First-principles data

Compound  Space group  System  measured  Theory  Remark  Computed band gap E_g [eV]
ordered K0.5Na0.5NbO3  R3  -  -  HSE06@PBE  -  5.91
Zn6Te2SSe3  C2  -  -  DFT (PBEsol)  -  1.11
H-phase Ti2AlC  -  -  band gap 0 eV (MAX phase, a metal, no gap)  WC  -  0.00
BiSbSe3  R3m  two-dimensional crystal, N = 2 layers  -  HSE06 hybrid DFT  -  0.69
HgZnSeTe  R3m  (11-20) surface, 6.6 Å film  -  HSE06 hybrid DFT  -  1.86
AsNbS4  Cm  two-dimensional crystal, N = 2 layers  -  DFT-LDA  -  0.00
rock-salt PbTe  Fm-3m  (001) face, 9.8 Å thick layer  bulk PbTe (rock salt, Fm-3m): band gap 0.19 eV (4 K, earlier experiment)  HSE06 hybrid DFT  -  1.30
BiSbSeTe2  -  two-dimensional crystal  -  HSE06@PBE  -  1.15
VSe (vanadium selenide)  P6_3/mmc  (11-20) face, 5.5 Å thick layer  -  PW91  not the ground state  0.00
TaNbO5 (tantalum niobium oxide)  P2_1/m  -  -  DFT (PBE)  -  2.02
ordered Cs0.5K1.5AgBi  Pm  -  -  PBE+D3(BJ)  -  0.81
B2 NiAl  Pm-3m  (110) surface, 6.1 Å film  bulk NiAl (CsCl structure, Pm-3m): band gap 0 eV (metallic, no gap)  DFT (PBE)  -  0.00